[SevenNet-l3i5 (machine-learned potential)] tetragonal NbIrNiZn (I4̄m2, no. 119) (remark: without LO-TO splitting): maximum zone-center phonon frequency (no LO-TO splitting) = 183 cm-1
[PET-OMat-S (machine-learned potential)] tetragonal YRu₂GeSi (I4mm, no. 107), ε_biax = +3% in the (001) plane, all other strains zero (remark: without LO-TO splitting): maximum zone-center phonon frequency (no LO-TO splitting) = 354 cm-1
[GGA-PBEsol] trigonal Li₂PbF₆ (lithium hexafluoroplumbate) (P3̄1m, no. 162) (remark: without LO-TO splitting): maximum zone-center phonon frequency (no LO-TO splitting) = 494 cm-1
[HSE] hexagonal CaAuAs (P6̄m2, no. 187), uniaxial strain ε = +4.5% along [11̄00] (remark: without LO-TO splitting): maximum zone-center phonon frequency (no LO-TO splitting) = 180 cm-1
[N12] NbAs2 (C2/m), +1.5% biaxial strain in the (100) plane (remark: without LO-TO splitting): maximum zone-center phonon frequency (no LO-TO splitting) = 299 cm-1; vs measured: unstrained NbAs2 (monoclinic, C2/m): highest zone-centre phonon 300 cm⁻¹ (single crystal, 10 K, polarized Raman scattering)
[r²SCAN] tetragonal IrIn₆ (P4/mmm, no. 123), -1% biaxial strain parallel to (001) (remark: without LO-TO splitting): maximum zone-center phonon frequency (no LO-TO splitting) = 161 cm-1
[PET-OMAD-S (machine-learned potential)] Cd2Zn2Se3Te (Cm) (remark: without LO-TO splitting): maximum zone-center phonon frequency (no LO-TO splitting) = 211 cm-1
[SevenNet-l3i5 (machine-learned potential)] cubic Mg₂Er (Fd3̄m, no. 227) (remark: without LO-TO splitting): maximum zone-center phonon frequency (no LO-TO splitting) = 341 cm-1
[r²SCAN] monoclinic Sr₂N₂Cl (C2/c, no. 15), -1% biaxial strain parallel to (001) (remark: without LO-TO splitting): maximum zone-center phonon frequency (no LO-TO splitting) = 1271 cm-1
[r²SCAN+D3(BJ)] monoclinic Ti₃S₅Se (Cm, no. 8), cell parameters taken from Hf₃S₅Se (remark: without LO-TO splitting): maximum zone-center phonon frequency (no LO-TO splitting) = 334 cm-1
[r²SCAN] trigonal Li₃ScAs₂ (P3̄m1, no. 164) (remark: without LO-TO splitting): maximum zone-center phonon frequency (no LO-TO splitting) = 476 cm-1
[PET-OMat-S+D3(BJ) (machine-learned potential)] trigonal HgZn₅S₃Se₃ (P3m1, no. 156) (remark: without LO-TO splitting): maximum zone-center phonon frequency (no LO-TO splitting) = 331 cm-1
[r²SCAN] Cu6SnMoSe4S4 (Imm2) (remark: without LO-TO splitting): maximum zone-center phonon frequency (no LO-TO splitting) = 428 cm-1
[CHGNet 0.3.0 (machine-learned potential)] Pt4AgTiCu4 (Pmmm) (remark: without LO-TO splitting): maximum zone-center phonon frequency (no LO-TO splitting) = 184 cm-1
[GGA-PBEsol] tetragonal Zr₄Nb₃ (I4/mmm, no. 139) (remark: without LO-TO splitting): maximum zone-center phonon frequency (no LO-TO splitting) = 179 cm-1
[r²SCAN] Hg3S2Te (P3m1) (remark: without LO-TO splitting): maximum zone-center phonon frequency (no LO-TO splitting) = 269 cm-1
[r²SCAN] BeCd2Zn5Te8 (R3m) (remark: without LO-TO splitting): maximum zone-center phonon frequency (no LO-TO splitting) = 467 cm-1
[r²SCAN] trigonal PdAuNiSn₂ (P3m1, no. 156), +0.5% biaxial strain parallel to (101̄0) (remark: without LO-TO splitting): maximum zone-center phonon frequency (no LO-TO splitting) = 206 cm-1
[GGA-PBEsol] orthorhombic SrAu₂CuGe (Imm2, no. 44) (remark: without LO-TO splitting): maximum zone-center phonon frequency (no LO-TO splitting) = 226 cm-1
[r²SCAN] HfTi2SiC4 (P3m1), +0.8% biaxial strain in the (0001) plane (remark: without LO-TO splitting): maximum zone-center phonon frequency (no LO-TO splitting) = 823 cm-1
[BEEF-vdW] NiB (Cmcm), +4.5% shear strain between [010] and [100] (remark: without LO-TO splitting): maximum zone-center phonon frequency (no LO-TO splitting) = 794 cm-1
[r²SCAN+rVV10] monoclinic GaAl₃SeTe₅ (Pm, no. 6) (remark: without LO-TO splitting): maximum zone-center phonon frequency (no LO-TO splitting) = 421 cm-1
[r²SCAN] tetragonal AgCuHgSnSe₄ (I4̄, no. 82) (remark: without LO-TO splitting): maximum zone-center phonon frequency (no LO-TO splitting) = 224 cm-1
[rVV10] ZrPtSSe3 (Pm) (remark: without LO-TO splitting): maximum zone-center phonon frequency (no LO-TO splitting) = 365 cm-1